Calculated properties

- hexagonal ScHf2N (space group P6_3/mmc, No. 194): PET-OMAD-S (machine-learned potential) mean atomic volume 17 Å³/atom
- tetragonal Pt4GeSi (space group P4/mmm, No. 123): r²SCAN mean atomic volume 16 Å³/atom
- cubic AuYCa2O6 (space group Fm-3m, No. 225): optPBE-vdW mean atomic volume 14 Å³/atom
- rhombohedral CdS (cadmium sulfide) (space group R3m, No. 160), (0001) plane strained biaxially by +1.5%: GGA-PBEsol mean atomic volume 25 Å³/atom [experiment: unstrained CdS (F-43m): volume 24.81 Å³/atom (diffraction)]
- monoclinic BiVO5 (space group C2/c, No. 15), (001) plane strained biaxially by +1.5%: DFT-LDA mean atomic volume 16 Å³/atom
- tetragonal AgRh2MgB (space group P4/mmm, No. 123): SCAN mean atomic volume 14 Å³/atom
- rhombohedral La2O3 (lanthanum oxide) (space group R-3c, No. 167): PET-OMat-S (machine-learned potential) mean atomic volume 18 Å³/atom [experiment: La2O3 (Ia-3): volume 18.62 Å³/atom (diffraction)]
- RbAgS (space group P63/mmc): GAM mean atomic volume 29 Å³/atom
- Ru3Zn2Si (space group P2/m): SevenNet-l3i5 (machine-learned potential) mean atomic volume 14 Å³/atom
- orthorhombic AgSr2 (space group Pnnm, No. 58), 1 GPa: r²SCAN mean atomic volume 42 Å³/atom
- orthorhombic AlFe2Zr2 (space group Immm, No. 71), +1.5% uniaxial strain parallel to [100]: SevenNet-l3i5 (machine-learned potential) mean atomic volume 16 Å³/atom
- hexagonal Hf2S (dihafnium sulfide) (space group P6_3/mmc, No. 194), (10-10) plane strained biaxially by -1.2%: HSE mean atomic volume 19 Å³/atom
- tetragonal Hg5S2SeTe2 (space group I-4m2, No. 119): Stillinger-Weber (force field) mean atomic volume 29 Å³/atom
- monoclinic MoWN (space group C2/m, No. 12): r²SCAN mean atomic volume 12 Å³/atom
- tetragonal Ga3RuBa (space group I4mm, No. 107): LAK mean atomic volume 26 Å³/atom
- orthorhombic Ru3V5 (space group Cmmm, No. 65): GGA-PBEsol mean atomic volume 13 Å³/atom
- hexagonal PdBaTe (space group P-6m2, No. 187): GGA-PBEsol mean atomic volume 28 Å³/atom
- cubic Cu4AuLa (space group F-43m, No. 216): WC mean atomic volume 15 Å³/atom
- tetragonal CuTi2Ge (space group P4/mmm, No. 123), (001) plane strained biaxially by +0.5%: GGA-PBEsol mean atomic volume 14 Å³/atom
- monoclinic Zn2CdMgTe3S (space group Cm, No. 8): PET-OMAD-S (machine-learned potential) mean atomic volume 28 Å³/atom
- trigonal TiNbSSe3 (space group P3m1, No. 156): HSE06+D3(BJ) mean atomic volume 20 Å³/atom
- AlSCl (space group P3m1): HSE06+D3 mean atomic volume 24 Å³/atom
- trigonal AlIn2P2As (space group P-3m1, No. 164): GGA-PBEsol mean atomic volume 20 Å³/atom
- orthorhombic InSc2N3 (space group Immm, No. 71), 5 GPa: PET-OMat-S (machine-learned potential) mean atomic volume 12 Å³/atom
- Ni2AlGe (space group P4/mmm): WC mean atomic volume 12 Å³/atom
- orthorhombic NbSb2 (niobium diantimonide) (space group Immm, No. 71): HSE mean atomic volume 24 Å³/atom [experiment: NbSb2 (C2/m): volume 22.25 Å³/atom (130 K, diffraction)]
- hexagonal TiNbSi (space group P-62m, No. 189): mBEEF mean atomic volume 16 Å³/atom
- orthorhombic SrS2 (strontium disulfide) (space group Immm, No. 71): MACE-MPA-0 (machine-learned potential) mean atomic volume 27 Å³/atom
- rhombohedral AlZn3Li2 (space group R-3m, No. 166): GGA-PBEsol mean atomic volume 16 Å³/atom
- SnSi11 (space group P-4m2): PET-OMat-S (machine-learned potential) mean atomic volume 21 Å³/atom
- Hg2Mg2Se3Te (space group P-4m2), +0.8% biaxial strain in the (100) plane: DFT-LDA mean atomic volume 28 Å³/atom
- Ti4Co7Ni (space group P2/m), at 20 GPa: CHGNet 0.3.0 (machine-learned potential) mean atomic volume 11 Å³/atom